Calculated properties

PBEsol predicts that SiNbCN (R3m, No. 160) has a ΔHf of -0.43 eV atom⁻¹.
Experiment gives unstrained GaN (P63mc) a volume of 11.52 Å³/atom (diffraction). GFN1-xTB (tight binding) gives zinc-blende GaN (F-43m, No. 216) (uniaxially strained by +0.8% along [001]) a volume of 12.9 Å³/atom.
AM05 gives aluminum scandium nitride (Al2ScN3) (P3m1, No. 156) an electron effective mass m* of 0.84 m₀.
PBE gives strontium scandium titanium oxide (SrSc2TiO6) (R32, No. 155) a volume of 12.9 Å³/atom.
PBE gives L12 Pd3Sn (Pm-3m) a polycrystalline longitudinal elastic wave velocity vl of 4.525 km/s, a polycrystalline transverse sound velocity of 2.271 km/s and a ΘD (elastic) of 298.0 K.
MACE-MPA-0 (machine-learned potential) predicts that In4Ga4P3As5 (P3m1, No. 156) has a Voigt–Reuss–Hill shear modulus of 26.92 GPa, a Hill-averaged Young's modulus of 70.13 GPa, an elastic constant C11 of 93.43 GPa, an elastic constant C12 of 45.50 GPa, an elastic constant C13 of 33.09 GPa and an elastic constant C33 of 124.2 GPa.
MACE-MPA-0 (machine-learned potential) predicts that GeHfCSn (P3m1, No. 156) has a ΔHf of 0.46 eV atom⁻¹.
PBE0@PBE predicts that barium strontium hafnium oxide (Ba2SrHf3O9) (P4/mmm, No. 123) (same cell size and shape as Ba2CaHf3O9) has a calculated band-gap energy of 6.08 eV.
PBE predicts that TiZrS3O (Amm2, No. 38) has a density of 3.765 g cm⁻³, an average nearest-neighbor distance of 2.265 angstrom, an a of 3.397 angstrom, a unit cell dimension b of 8.609 angstrom, a cell parameter along the c axis of 7.579 angstrom and an average distance from the Ti site to its 2 nearest neighbors of 2.009 angstrom.
PET-OMat-S (machine-learned potential) predicts that intermetallic CuNi3Sn2Bi (Cm, No. 8) (uniaxially strained by -2% along [001]) has a volume of 17.5 Å³/atom.
WC predicts that In2GeSiO7 (Cm, No. 8) has a ΔHf of -2.05 eV atom⁻¹.
PBEsol predicts that lutetium scandium oxide (LuScO3) (P3m1, No. 156) has a density of 7.570 g cm⁻³, an average nearest-neighbor distance of 2.146 angstrom, an a of 3.468 angstrom, a cell parameter along the c axis of 5.642 angstrom and an average distance from the Lu site to its 7 nearest neighbors of 2.287 angstrom.
LAK gives tin germanide (SnGe) (I-4m2, No. 119) a density of states within about 0.2 eV of the Fermi energy of 0.066 states/eV per atom.
When Al2O3 (R-3c) is measured, the volume is 8.50 Å³/atom (diffraction). PET-MAD-S 1.6 (machine-learned potential) predicts that alpha-Al2O3 (R-3c, No. 167) has a volume of 8.5 Å³/atom.
SevenNet-l3i5 (machine-learned potential) predicts that Hf2Pb3C3Sn2 (R3m, No. 160) has a ΔHf of 0.95 eV atom⁻¹.
SCAN predicts that intermetallic Ag2CuBi (P3m1, No. 156) has a density of states within about 0.2 eV of the Fermi energy of 0.358 states/eV per atom.
PBEsol gives zinc-blende InSb (F-43m) (+1.2% uniaxial strain along [111]) an E_strain of 0.992 meV atom⁻¹ and a uniaxial stress σ (positive in tension) of 0.788 GPa.
SCAN gives hafnium zirconium oxide (Hf3ZrO8) (Pmm2, No. 25) (same cell size and shape as Hf3TiO8) a calculated band-gap energy of 4.92 eV.
Experimentally, Mg0.25Zn0.75O (alloy, wurtzite, P63mc) has a band gap of 3.8 eV (film, 300 K, optical absorption). WC predicts that MgZn3O4 (P3m1) (-2% biaxial strain in the (0001) plane) has a calculated band-gap energy of 1.07 eV.
PBE gives lead titanium oxide (PbTiO4) (Cmmm, No. 65) a ΔHf of -1.84 eV atom⁻¹.
PBEsol gives vanadium cobalt silicide (VCoSi) (F-43m, No. 216) (-2% equibiaxial strain in (001)) a lowest ω_opt(Γ) (< 0 if imaginary) of 303.1 cm-1.
PBEsol gives mercury zinc telluride (Hg3ZnTe4) (Cmmm, No. 65) a volume of 26.1 Å³/atom.
LDA predicts that Föppl-structure LiO (-1.5% equibiaxial strain in (0001)) has an electron effective mass m* of 0.92 m₀.
PET-MAD-S 1.6 (machine-learned potential) predicts that orthorhombic RuB2 (uniaxially strained by -0.8% along [100]) has an E_strain of 0.702 meV atom⁻¹ and a uniaxial stress σ (positive in tension) of -3.204 GPa.